DFT results

Task: estimate the MS2 result for monoclinic ordered In0.5Ga1.5NAs (#6) (at 12 GPa).
Answer: mean atomic volume 16 Å³ per atom

Q: What does LDA give for tetragonal LiOH (#129) (+1% biaxial strain in the (001) plane)?
A: The mean atomic volume is 8 Å³ per atom.
In the lab, unstrained LiOH (P4/nmm) shows a volume of 9.08 Å³/atom (diffraction).